First-principles data

Task: estimate the optB88-vdW result for HfVCSi (Pmn21).
Answer: density of states within about 0.2 eV of the Fermi energy 0.625 states/eV per atom

Task: estimate the r²SCAN result for CsYIn2I5Br (P1, triclinic).
Answer: hole effective mass (harmonic mean over directions) 0.742 m0, highest Γ-point phonon frequency of the simulation cell 169.6 cm⁻¹ and enthalpy of mixing ΔH_mix from the R3 end members CsYIn2Br6 and CsYIn2I6 -0.297 meV per atom

Q: What does MACE-MPA-0 (machine-learned potential) give for Mg6RhIn2 (P-62m)?
A: The compression modulus is 43 GPa.

Measurements on HgTe (zinc blende, F-43m) find a highest zone-centre phonon of 116 cm⁻¹ (film, 1.5 K, resonant Raman scattering).
Q: What does LDA+U+SOC give for HgTe (mercury telluride) (P4_2/mnm, tetragonal) (remark: without LO-TO splitting)?
A: The highest-frequency Γ mode without LO–TO splitting is 148 cm⁻¹.

Task: estimate the HISS result for chalcopyrite cadmium tin phosphide (+3% shear strain between [110] and [001]).
Answer: lowest optical phonon frequency at Γ (imaginary shown as negative) 67.53 cm⁻¹

Measurements on N2 (Pa-3) find an optical gap of 8.5 eV (film, 6 K, VUV absorption).
Task: estimate the LDA result for alpha-nitrogen (Pa-3, cubic) (at 3 GPa).
Answer: computed band gap 6.21 eV

Task: estimate the r²SCAN result for ordered InAs0.8Sb0.2 (Imm2, orthorhombic).
Answer: computed band gap 0.00 eV

Task: estimate the SOGGA result for MnFeAl4 (P4/mmm).
Answer: density of states within about 0.4 eV of the Fermi energy 0.524 states/eV per atom, spin polarisation near the Fermi level -44.45 % and largest single-site spin moment (m_max) 1.089 μB

Q: What does mBEEF give for LaAgSeTe (R-3m)?
A: The formation energy from the elements is -1.35 eV per atom.

Measurements on GaAs (P63mc) find a = 3.989, c = 6.564 Å (powder). Measurements on GaAs (zincblende, F-43m) find a density of 5.36 g/cm³.
Q: What does GGA-PBEsol give for wurtzite GaAs (P63mc)?
A: The unit-cell parameter a is 3.991 Å, the c-axis lattice parameter is 6.580 Å, the calculated density is 5.292 g/cm^3, the average distance from each atom to its closest neighbor is 2.449 Å and the mean nearest-neighbour (NN) distance of arsenic for a coordination number of 4 is 2.452 Å.

Q: What does HSE06 give for PdGeTe (Pmn2_1, orthorhombic)?
A: The density of states within about 0.2 eV of the Fermi energy is 0.262 states/eV per atom.

Task: estimate the HSE06 result for Hf2VMo2 (R-3m) (+2.4% uniaxial strain along [11-20]).
Answer: computed band gap 0.00 eV

Task: estimate the r²SCAN+rVV10 result for TaIrCu (Imm2, orthorhombic) (remark: doubtful: it includes the strain energy of another functional's geometry).
Answer: formation energy from the elements -0.38 eV per atom

When unstrained CdSe (zinc blende, F-43m) is measured, the density is 5.66 g/cm³.
Q: What does r²SCAN give for zinc-blende cadmium selenide (F-43m, cubic) (+2% uniaxial strain along [110])?
A: The calculated density is 5.469 g/cm^3, the average distance from each atom to its closest neighbor is 2.660 Å, the d_min(Cd–first shell) is 2.660 Å, the distance from cadmium to the furthest atom in its first coordination sphere is 2.666 Å and the avg. transverse strain εT is -0.735 %.

Task: estimate the r²SCAN result for Fr2TlScCl6 (Fm-3m, cubic).
Answer: calculated density 4.406 g/cm^3, average distance from each atom to its closest neighbor 2.837 Å, unit-cell parameter a 11.10 Å and mean distance d_avg of the 6 nearest atoms from the Sc site 2.491 Å

Task: estimate the LDA result for CsRbCaCl2Br2 (I4mm, tetragonal) (remark: doubtful).
Answer: hole effective mass (harmonic mean over directions) 2.163 m0